zinc-blende aluminum arsenide [F-43m, No. 216], uniaxial strain ∥ [111]: -3% by PBEsol => lowest optical phonon at the zone centre (negative if imaginary) 357.7 cm⁻¹, mean lattice thermal conductivity at 300 K 71.78 W/(m K), lattice thermal conductivity across the c axis at 300 K 73.53 W/(m K), lattice thermal conductivity along the c axis at 300 K 68.27 W/(m K), mean lattice thermal conductivity at 300 K with a single isotope of each element 71.78 W/(m K) [experiment: unstrained AlAs (F-43m): thermal conductivity 84 W/(m K) (bulk, approximate value); unstrained AlAs (zincblende, F-43m): thermal conductivity 0.91 W/(cm K) (300 K)]
cubic potassium hexafluorosilicate by PBEsol => lowest optical phonon at the zone centre (negative if imaginary) 49.85 cm⁻¹
rock-salt TaC [Fm-3m], +0.5% biaxial strain in the (001) plane by r2SCAN => lowest optical phonon at the zone centre (negative if imaginary) 525.0 cm⁻¹, resistivity from phonons at 300 K (in the basal plane) 22.01 μΩ cm, resistivity from phonons at 300 K (along c) 19.54 μΩ cm, electron-phonon coupling constant λ 1.022, electrons' mean free path at 300 K 3.430 nm [experiment: unstrained TaC (Fm-3m): resistivity 25 μΩ cm (295 K, handbook value), resistivity 25 μΩ cm (298 K), electron–phonon coupling constant 0.62]
PbZnSe2 [P-4m2, No. 115], cell parameters taken from CdZnSe2 by PBEsol => lowest optical phonon at the zone centre (negative if imaginary) -46.12 cm⁻¹
D022 TiAl3 [I4/mmm], +1.6% uniaxial strain along [001] by LDA => lowest optical phonon at the zone centre (negative if imaginary) 195.1 cm⁻¹
LiCaF3 [Pm-3m] by PBEsol => lowest optical phonon at the zone centre (negative if imaginary) -77.23 cm⁻¹
hcp silver [P63/mmc, No. 194], uniaxially strained by +3% along [1-100], zero transverse strain by PBEsol => lowest optical phonon at the zone centre (negative if imaginary) 68.75 cm⁻¹, electron-phonon coupling constant λ 0.156, electrons' mean free path at 300 K 40.11 nm [experiment: unstrained Ag (Fm-3m): electron–phonon coupling constant 0.13 (recommended thermodynamic lambda)]
NiIr3 [P4/mmm, No. 123] by PBEsol => lowest optical phonon at the zone centre (negative if imaginary) 108.7 cm⁻¹, resistivity from phonons at 300 K (in the basal plane) 7.231 μΩ cm, resistivity from phonons at 300 K (along c) 8.664 μΩ cm, electron-phonon coupling constant λ 0.340, electrons' mean free path at 300 K 7.044 nm
YPS4 (yttrium thiophosphate) [I-4, No. 82] by PBEsol => lowest optical phonon at the zone centre (negative if imaginary) 83.73 cm⁻¹, mean electronic relative permittivity 7.295, long-wavelength refractive index (mean over directions) 2.701, birefringence (extraordinary less ordinary index) -0.223
TiTaGe2 [P4/mmm, No. 123] by PBEsol => lowest optical phonon at the zone centre (negative if imaginary) 49.15 cm⁻¹, resistivity from phonons at 300 K (in the basal plane) 47.22 μΩ cm, resistivity from phonons at 300 K (along c) 41.01 μΩ cm, electron-phonon coupling constant λ 0.691, electrons' mean free path at 300 K 2.865 nm
Ga2AlP2N [I-4m2] by PET-OMat-S (machine-learned potential) => lowest optical phonon at the zone centre (negative if imaginary) 114.9 cm⁻¹
MgCdSe2 [R-3m, No. 166] by PBEsol => lowest optical phonon at the zone centre (negative if imaginary) 68.17 cm⁻¹, mean lattice thermal conductivity at 300 K 1.728 W/(m K), lattice thermal conductivity across the c axis at 300 K 1.745 W/(m K), lattice thermal conductivity along the c axis at 300 K 1.694 W/(m K), mean lattice thermal conductivity at 300 K with a single isotope of each element 1.738 W/(m K)